Simulation summary

Calculations on the cadmium mercury telluride CdHgTe2 in Cm, monoclinic with MACE-MPA-0+D3(BJ) (machine-learned potential) yield a volume of 35.2 Å^3/atom.
With SevenNet-l3i5 (machine-learned potential), we obtain for WMo3 in P2/m (+1.2% uniaxial strain along [001]) a volume of 16.0 Å^3/atom.
Calculations on the potassium lithium telluride KLiTe2 in P63/mmc, hexagonal (at 0.5 GPa) with PBE yield a volume of 34.7 Å^3/atom.
In the lab, unstrained CoB (Pnma) shows a volume of 7.86 Å³/atom (diffraction). Calculations on cobalt monoboride in Pnma, orthorhombic (-1.5% biaxial strain in the (001) plane) with CHGNet 0.3.0 (machine-learned potential) yield a volume of 7.7 Å^3/atom.
In the lab, unstrained Te (P3221) shows a volume of 33.77 Å³/atom (diffraction). With PBE, we obtain for trigonal tellurium in P3121, trigonal (+1% biaxial strain in the (0001) plane) a volume of 35.5 Å^3/atom.
As measured, Ag (Fm-3m) has a volume of 17.05 Å³/atom (293 K, diffraction). With PBEsol, we obtain for metallic silver in R-3m, rhombohedral a volume of 16.7 Å^3/atom.
With rigid-ion Morse (force field), we obtain for zirconium titanate in Pmn21, orthorhombic (-0.8% biaxial strain in the (010) plane) a volume of 19.1 Å^3/atom.
With PET-OMAD-S (machine-learned potential), we obtain for MgZnTe2 in P-4m2 (+2.4% biaxial strain in the (110) plane) a volume of 31.1 Å^3/atom.